First-principles data

We ran r²SCAN+rVV10 on ReSTe (F-43m) and found that its magnetic moment per atom is 0.00 μB per atom. When N6Si2Sr5 (C2/c) (start: r²SCAN) is calculated with GW (G0W0 from r²SCAN), the theoretical bandgap energy is 2.77 eV. We ran r²SCAN on the (11-21) Al3N4Ta surface (P6_3mc) (remark: may be polar) and found that its surface energy per unit area is 2.13 J m⁻². When Ge3HfMnV2Zr2 (Pmmn) is calculated with r²SCAN, the rigidity modulus is 82 GPa and the Young's modulus E is 203 GPa. We ran GGA-PBEsol on BaZnO2 (P3121) and found that its volume per atom is 16.4 Å³ per atom. When BaZnO2 (P3121) is measured, the volume is 17.00 Å³/atom (diffraction). When Fe7O24Sr8W (Pm-3m) is calculated with r²SCAN+U (remark: the crystal is unstable), the O2 release energy is 0.81 eV per molecule. We ran r²SCAN+rVV10 on the (0001) N2NaRe surface (P6_3/mmc) (remark: may be polar) and found that its surface energy per unit area is 2.72 J m⁻². When PbPdPtZn (Cmcm) is calculated with r²SCAN, the formation energy per atom is -0.40 eV per atom. We ran r²SCAN+U on AlLiMg4O10V4 (C2/m) and found that its volume per atom is 9.4 Å³ per atom. We ran r²SCAN on Au4Pt4Y (I4/mmm) and found that its formation energy per atom is -0.38 eV per atom. When B4ReU (P-6m2) is calculated with r²SCAN, the magnetic moment per atom is 0.28 μB per atom. We ran r²SCAN on ordered NiIn0.5Al0.5 (Fm-3m) and found that its formation energy per atom is -0.32 eV per atom.